DFT results

| crystal | symmetry | system | theory | remark | result | lab value |
|---|---|---|---|---|---|---|
| NbFeSb | #216 | external pressure of 12 GPa | LDA | - | cell volume per atom 15.8 Å^3/atom | - |
| D022 TiAl3 | - | - | PBEsol | - | E_form -0.41 eV/atom | formation enthalpy -34 kcal/mol |
| Nb2AlC MAX phase | #194 | (10-10) in-plane biaxial strain of -3% | PET-OMat-S (machine-learned potential) | - | cell volume per atom 14.3 Å^3/atom | - |
| Hf2CN | #123 | - | r2SCAN | - | electronic density of states near the Fermi level (within about 0.2 eV) 0.207 states/eV per atom; average Fermi velocity 9.523 10⁵ m/s | - |
| Ga3P2Sb | P3m1 | - | HSE06 | - | calculated min. direct gap 0.509 eV | Ga3P2Sb (alloy, F-43m): band gap 1.65 eV (film) |
| ZrNbC2 | #129 | 2/2 superlattice | PBEsol | - | phonon-limited basal-plane resistivity at 300 K 38.36 μΩ-cm; ρph(300 K) along c 24.88 μΩ-cm; λep 0.766; mean free path le of conduction electrons at 300 K 3.787 nm | Zr0.5Nb0.5C (alloy, Fm-3m): resistivity 68 μΩ cm (before irradiation) |
| perovskite CsCdF3 | - | (001) in-plane biaxial strain of -1% | PBEsol | - | electron band mass 0.40 m0 | - |
| A15 Mo3Al | Pm-3n | at 12 GPa | LDA | - | cell volume per atom 13.9 Å^3/atom | - |
| Ru5Ir | #155 | - | r2SCAN | - | electronic density of states near the Fermi level (within about 0.2 eV) 0.811 states/eV per atom; isotropically averaged Drude plasma energy 8.029 eV; unscreened plasma energy in the basal plane 7.700 eV; free-carrier plasma energy in the c direction 8.650 eV; directionally averaged resistivity–mean free path product 5.311 10⁻¹⁶ Ω m²; basal-plane ρλ 5.942 10⁻¹⁶ Ω m² | - |
| Zr2Ag | I4/mmm | +1.5% biaxial strain in the (001) plane | PBEsol | - | basal-plane ρλ 16.65 10⁻¹⁶ Ω m²; ρλ along the c-axis 14.94 10⁻¹⁶ Ω m²; E_strain 1.814 meV atom⁻¹; average in-plane stress (tensile positive) 1.169 GPa | - |
| TaNbN2 | #187 | 1/1 superlattice | PET-OMat-S (machine-learned potential) | - | elastic stiffness coefficient c44 194.2 GPa; Poisson's ratio (Hill) 0.231; isotropic aggregate VP 7.399 km/s; transverse wave speed cT in a polycrystalline solid 4.379 km/s; Debye temperature ΘD from the average sound velocity 648.9 K | - |
| LuIn3 | #221 | - | AM05 | - | electronic density of states near the Fermi level (within about 0.2 eV) 0.426 states/eV per atom | - |
| TiZr2N3 | #139 | - | LDA | - | cell volume per atom 10.8 Å^3/atom | - |
| CaNi2 | #227 | fixed CaPd2 cell | r2SCAN | - | electronic density of states near the Fermi level (within about 0.2 eV) 0.920 states/eV per atom; spin polarization P close to the Fermi level -49.13 %; largest local magnetic moment (spin contribution) 0.394 μ_B | - |
| α-Mg | - | (0001) in-plane biaxial strain of +3% | PBEsol | - | length of lattice vector a 3.277 Å; unit-cell parameter c 5.045 Å; crystallographic density Dx 1.720 g/cc; mean nearest-neighbour (NN) spacing 3.153 Å; shortest Mg–X distance (X in the first shell) 3.153 Å; longest Mg bond length in the first coordination shell 3.277 Å | unstrained Mg (P63/mmc): a = 3.2, c = 5.2 Å; unstrained Mg (hcp, P63/mmc): density 1.75 g/cm³ (273 K) |
| AsAlNP | #25 | - | rSCAN | - | E_form -0.17 eV/atom | - |
| Na2PtH4 | #139 | (001) in-plane biaxial strain of -1% | HSE06 | - | calculated bandgap energy 3.17 eV | - |
| gamma-VH2 | - | - | PBEsol | - | cell volume per atom 6.0 Å^3/atom | volume 6.49 Å³/atom (diffraction) |
| layered LiCoO2 | #166 | - | GW (G0W0 from PBE) | - | calculated min. direct gap 2.096 eV | - |
| Al4Sb3As | #215 | - | PBEsol | doubtful | mean high-frequency relative permittivity 11.78; direction-averaged n(0) 3.432 | - |
| rock-salt CaO | #225 | - | PBEsol | - | cell volume per atom 13.6 Å^3/atom | volume 13.91 Å³/atom (diffraction) |
| InAl2P2As | I-4m2 | - | SCAN | - | calculated min. direct gap 2.080 eV | - |
| rock-salt PbSe | Fm-3m | - | LDA | - | Hill shear modulus 31.69 GPa; aggregate Young's modulus Y (VRH) 80.66 GPa; elastic stiffness coefficient c11 150.2 GPa; elastic stiffness coefficient c12 13.56 GPa; elastic stiffness coefficient c44 17.85 GPa; Poisson's ratio (Hill) 0.273 | shear modulus 25.3 GPa (300 K, from measured sound speeds, ultrasonic pulse-echo), Young's modulus 64.3 GPa (polycrystal, PECS sintered, resonant ultrasound spectroscopy), C11 123.7 GPa (300 K), C12 19.3 GPa (300 K), C44 15.91 GPa (298 K), Poisson's ratio 0.29 (rock salt, ultrasonic sound velocity) |
| alpha-Ti | P63/mmc | - | r2SCAN | - | electronic density of states near the Fermi level (within about 0.2 eV) 0.901 states/eV per atom; average Fermi velocity 3.160 10⁵ m/s; Hill shear modulus 52.86 GPa; aggregate Young's modulus Y (VRH) 137.9 GPa; elastic stiffness coefficient c11 188.9 GPa; elastic stiffness coefficient c12 89.16 GPa | shear modulus 44.8 GPa (99.0% Ti), Young's modulus 103 GPa (in compression), C11 162.4 GPa (single crystal, 300 K), C12 92 GPa (α, hexagonal close-packed, single crystal, 298 K, adiabatic) |
| InAl2N3 | #156 | - | r2SCAN | - | calculated bandgap energy 1.59 eV | - |
| KMgH3 | Pm-3m | -2.25% uniaxial strain along [111], other dimensions held | mBJ | - | calculated bandgap energy 4.99 eV | - |
| HfN | #194 | - | PBE | - | cell volume per atom 11.7 Å^3/atom | HfN (Fm-3m): volume 11.53 Å³/atom (diffraction) |
| CaZnSe2 | #156 | - | PBEsol | - | elastic stiffness coefficient c44 -4.50 GPa | - |
| ScInN2 | R3m | - | PET-OMat-S+D3(BJ) (machine-learned potential) | - | cell volume per atom 15.0 Å^3/atom | - |
| Mg4AgAu3 | #229 | - | PBEsol | - | cell volume per atom 17.3 Å^3/atom | - |
| InGaBP3 | Imm2 | - | r2SCAN | - | crystallographic density Dx 4.265 g/cc; mean nearest-neighbour (NN) spacing 2.243 Å; length of lattice vector a 3.682 Å; cell parameter along the b axis 3.683 Å; unit-cell parameter c 16.55 Å; average first-shell bond length around the P site 2.273 Å | - |
| CuPt | #187 | - | PBEsol | - | cell volume per atom 13.4 Å^3/atom | - |